Computed values

Crystal & Space group & Case & Method & Remark & Result & observed \\
\hline
MgCdGe2P4 & #82 & (0 0 1) facet & DFT-r2SCAN & may be polar & surface energy 0.93 J/m2 & - \\
double perovskite La2MgTiO6 & - & (0 1 0) facet & DFT-r2SCAN & - & surface energy 1.26 J/m2 & - \\
MgAl2Te4 & I-4 & - & r²SCAN+rVV10 & - & computed band gap 2.57 eV & - \\
AcBi3S6 & #11 & - & r²SCAN+rVV10 & - & energy of formation -0.99 eV/atom & - \\
PrMn2Si2B & #123 & - & DFT-r2SCAN & - & shear modulus 88.5 GPa; Young's modulus 212 GPa & - \\
Cs2PdAs2 & #63 & temperature: 300 & Boltzmann equation in r²SCAN+rVV10 & - & mean lattice thermal conductivity at 300 K by the Boltzmann equation in r2SCAN 0.70 W/(m K); lattice thermal conductivity in its worst direction at 300 K by the Boltzmann equation in r2SCAN 0.47 W/(m K); ratio of the best direction's lattice thermal conductivity to the worst's at 300 K by the Boltzmann equation in r2SCAN 2.12; mean width of the phonons, as a share of their frequency, at 300 K by the Boltzmann equation in r2SCAN 3.10 %; share of the lattice thermal conductivity that is tunnelling between modes at 300 K by the Boltzmann equation in r2SCAN 11.00 % & - \\
Cu3Mn3O8 & #96 & - & r²SCAN+U & - & largest atomic moment 2.83 μB; magnetisation 0.65 T; lead of parallel spins over the best other order -23 meV per magnetic atom & - \\
BaBAsO5 & P3121 & - & diffusion Monte Carlo on cohesion (with LDA's fixed nodes, against r²SCAN) & - & correction by diffusion Monte Carlo to the cohesive energy -0.02 eV per atom & - \\
ScAlO3 & Pm-3m & - & DFT-HSE06 & - & volume 9.3 Å³/atom & ScAlO3 (Pnma): volume 9.30 Å³/atom (283 K, diffraction) \\
Y3Ni3Ga8 & Cm & - & DFT-PBEsol & - & density 7.06 g/cm³; states at Fermi level 0.47 per eV per atom & - \\
beta-Y2Si2O7 & - & - & diffusion Monte Carlo on cohesion (with LDA's fixed nodes, against r²SCAN) & - & correction by diffusion Monte Carlo to the cohesive energy 0.08 eV per atom & - \\
BaMn2Ru4O11 & C2/c & - & DFT-r2SCAN & - & net moment 0.11 μB/atom & - \\
chervetite (Pb2V2O7) & - & - & r²SCAN+U+rVV10 & - & density 6.49 g/cm³; energy above competing phases -20 meV/atom & density 6.49 g/cm³ (chervetite) \\
InTi4N3 & #194 & (10-12) facet & DFT-r2SCAN & - & work function 3.28 eV & - \\
CsCl-type FeCo & - & - & r²SCAN, for its lowest face & - & surface energy 2.67 J/m²; work function 4.92 eV & - \\
6H-A phase of Ba3NiSb2O9 & - & - & DFT-r2SCAN & - & bulk modulus 117 GPa & - \\
BaSe2S & #113 & - & derived from diffusion Monte Carlo on cohesion (with LDA's fixed nodes) and from the RPA on formation and cohesion (on r²SCAN's orbitals) & - & shortfall of the RPA's cohesive energy 0.17 eV per atom & - \\
K3AsSe3 & #198 & - & r²SCAN+rVV10 & - & energy of formation -1.07 eV/atom & - \\
UTaC2 & #166 & - & DFT-r2SCAN & - & shear strain at the peak stress 22 %; ideal shear strength of the (001) planes along a 27.3 GPa & - \\
TiCoSi & #189 & - & PBEsol+DMFT at 600 K with a fixed double counting, paramagnetic & - & paramagnet's gap by DMFT 0.0 eV; mass enhancement by DMFT 1.33; electronic heat capacity coefficient γ by DMFT, per formula unit 7.8 mJ/(mol K²); largest instantaneous local moment along one axis by DMFT 1.61 μB; paramagnet's largest lasting local moment along one axis by DMFT 0.20 μB & - \\
BaZnO2 & #152 & - & DFT-r2SCAN & - & net moment 0.00 μB/atom & - \\
MgCdSi2P4 & #82 & (1 1 0) facet & DFT-r2SCAN & - & surface energy 0.86 J/m2 & - \\
Ba2V3O8(OH) & P21/m & - & r²SCAN+U & - & largest atomic moment 1.52 μB; magnetisation 0.00 T; lead of parallel spins over the best other order -10.4 meV per magnetic atom & - \\
cubic Li3Bi & #225 & - & HSEsol & - & computed least direct gap 1.74 eV; computed band gap with spin-orbit coupling 0.22 eV; density 5.24 g/cm³; energy above competing phases -78 meV/atom & band gap 0.7 eV (thermal gap), density 5.03 g/cm³ (cubic, X-ray) \\